Simulation summary

LDA predicts that GaAlO3 (R3c) has a calculated band gap of 3.5 eV. Measurements on GaAlO3 (alloy, R-3c) find a band gap of 6.45 eV (film, XPS energy-loss onset). PBE0 gives MgZn3SSe2Te (Pm) a calculated band gap of 2.3 eV. PBE gives KNbO3 (P4mm) a calculated band gap of 1.6 eV. PET-OMat-S (machine-learned potential) predicts that VPtSi (F-43m) has a shear modulus (Hill average) of 32.88 GPa, a Young's modulus (Hill average) of 92.61 GPa, an elastic constant C11 of 188.8 GPa, an elastic constant C12 of 158.3 GPa, an elastic constant C44 of 54.68 GPa and a Poisson's ratio (Hill average) of 0.408.